DFT results

| formula | symmetry | system | functional | remark | result | experimental value |
|---|---|---|---|---|---|---|
| tetragonal Co2NiCuAl4 | P4/mmm, #123 | - | r2SCAN | - | density of states within about 0.4 eV of the Fermi level 0.326 states/eV per atom; spin polarisation near the Fermi level -10.61 %; largest spin moment on one atom 0.961 μB | - |
| triclinic ordered Cu2GeSe0.5S2.5 | P1, #1 | - | r2SCAN | - | mean distance from S to its 4 nearest neighbours 2.287 Å | - |
| tetragonal Ta4Nb5Rh | P4/mmm, #123 | - | HSE06 | - | computed band gap 0.00 eV | - |
| hexagonal Na3Ba3AsSb2 | P-62m, #189 | - | mTASK | - | computed widest gap near the Fermi level 2.092 eV; computed gap between filled and empty levels 2.092 eV | - |
| cubic Fe3Ge | Pm-3n, #223 | - | PBEsol+DMFT | - | largest lasting moment of a d shell in the paramagnet 1.698 μB; largest instantaneous moment of a d shell 2.304 μB | - |
| tetragonal Ag3Sn | I4/mmm, #139 | neutral Ag vacancy (V_Ag) (site 1 of 2), 32-atom cell | PBEsol | - | density of states within about 0.4 eV of the Fermi level 0.275 states/eV per atom | - |
| triclinic Mg3Zn3S5Se | P1, #1 | - | MACE-MPA-0 (machine-learned potential) | - | shear modulus (Hill average) 24.07 GPa; Young's modulus (Hill average) 63.73 GPa; highest zone-centre vibration of the computed cell 335.3 cm⁻¹; energy of mixing from Zn6S5Se and Mg6S5Se in the R3 structure 4.828 meV/atom; Poisson's ratio (Hill average) 0.324; longitudinal speed of sound in a polycrystal 5.403 km/s | - |
| scheelite-type CaMoO4 | I41/a | V substituting for Mo, 1 in 8 | LDA | - | computed widest gap near the Fermi level 3.201 eV; computed gap between filled and empty levels 0.000 eV | undoped CaMoO4 (tetragonal scheelite, I41/a): band gap 4.5 eV (single crystal, optical absorption) |
| Mg2Ir2Si | P4/mbm | neutral Mg vacancy, 40-atom cell, from the pure elements | PBEsol | - | formation energy 1.69 eV | - |
| Y3AlSe2 | - | slab cut parallel to the (001) plane, about 13 Å thick (on the ordered crystal's own axes), with Sc for the outermost Y | HSE12s | - | work function 3.12 eV | - |
| Ti3Ni5 | P4/mmm | (110) surface, 4.3 Å film | r2SCAN | - | work function 4.22 eV | - |
| monoclinic ordered PbS0.5Se0.5 | Pm, #6 | substitutional N on the S site (N_S) (site 2 of 3), 1 in 6 | r2SCAN | doubtful: it includes the strain energy of another functional's geometry | substitution energy 3.68 eV | - |
| tetragonal RuZn3(1 0 0) slab | I4/mmm, #139 | 7.4 Å film | HSE06 | doubtful: it includes the strain energy of another functional's geometry | surface energy 1.72 J/m2 | - |
| tetragonal Pb2CdS2Se | I4/mmm, #139 | substitutional Ga on the Pb site (Ga_Pb), 1 in 10 | PBEsol | - | substitution energy 0.69 eV | - |
| MgRh2PdB | P2/m | - | HSE06 | - | density of states within about 0.4 eV of the Fermi level 0.607 states/eV per atom | - |
| Sn7Ge3Si4 | P1 | neutral Ge vacancy (site 1 of 3), 42-atom cell, from the pure elements | HSE06 | doubtful: it includes the strain energy of another functional's geometry | formation energy 2.58 eV | - |